Within r2SCAN+rVV10, KBa3Hf2Nb2O12 (space group P-4m2) is found to have a cell volume per atom of 13.8 Å³ per atom.

Within DFT-PBEsol, half-Heusler MgAuSn is found to have a cell volume per atom of 22.1 Å³ per atom. Experiment gives it a volume of 21.95 Å³/atom (diffraction).

orthorhombic Ag3 Au3 In1 (space group Imm2) was studied in DFT (r2SCAN), where its cell volume per atom equals 18.1 Å³ per atom.

Within DFT (r2SCAN), 2H delafossite CuGaO<sub>2</sub> is found to have a cell volume per atom of 10.9 Å³ per atom. Experiment gives CuGaO2 (R-3m) a volume of 11.32 Å³/atom (diffraction).

Within DFT (r2SCAN), orthorhombic Ag1 Sc1 Te4 V2 (space group Pmna) is found to have a cell volume per atom of 24.8 Å³ per atom.

tetragonal Al2 As4 Sn1 Zn1 (space group I-42m) was studied in DFT (r2SCAN), where its cell volume per atom equals 24.0 Å³ per atom.

cubic Cr1 V1 (space group Fd-3m) was studied in OFR2, where its cell volume per atom equals 12.0 Å³ per atom.

Within r2SCAN+U, Cu3VO4 (space group I-42m) is found to have a cell volume per atom of 11.7 Å³ per atom.

orthorhombic In1 Sc4 Se6 (space group Cmcm) was studied in DFT (r2SCAN), where its cell volume per atom equals 23.5 Å³ per atom.

Within DFT (r2SCAN), Fe3Co9Si4 (space group P63/mmc) is found to have a cell volume per atom of 10.8 Å³ per atom.

Within hybrid DFT (HSE06), tetragonal Al2 C1 S1 (space group I-42d) is found to have a cell volume per atom of 15.2 Å³ per atom.

Within DFT (r2SCAN), monoclinic ordered LuI<sub>0.5</sub>Br<sub>2.5</sub> (space group C2) is found to have a cell volume per atom of 47.9 Å³ per atom.

willemite (Zn<sub>2</sub>SiO<sub>4</sub>) was studied in DFT-PBEsol, where its cell volume per atom equals 12.4 Å³ per atom. When Zn2SiO4 (R-3) is measured, the volume is 12.46 Å³/atom (diffraction).

Os2TaGa (space group Fm-3m) was studied in r2SCAN+rVV10, where its cell volume per atom equals 14.8 Å³ per atom.

orthorhombic Hg1 Mg2 S3 (space group Fdd2) was studied in DFT (r2SCAN), where its cell volume per atom equals 23.7 Å³ per atom.

tetragonal Cs1 In2 Sb2 (space group I4/mmm) was studied in r2SCAN+rVV10, where its cell volume per atom equals 36.9 Å³ per atom.